Simulation summary

When MgSiO3 post-perovskite (Cmcm) is calculated with revPBE0, the volume is 8.2 Å³ per atom. Measurements on MgSiO3 (Pbca) find a volume of 10.42 Å³/atom (diffraction). When BaCu2 (#191) is calculated with PET-OMat-S (machine-learned potential), the volume is 24.8 Å³ per atom. We ran PET-MAD-S 1.6 (machine-learned potential) on HgInAt4 (#82) (remark: doubtful: it relaxed to a cell whose proportions differ from the given one's by over 8%) and found that its volume is 45.1 Å³ per atom. We ran DFT-LDA on antifluorite Sr2Si and found that its volume is 34.6 Å³ per atom. Experiment gives Sr2Si (Pnma) a volume of 33.35 Å³/atom (diffraction).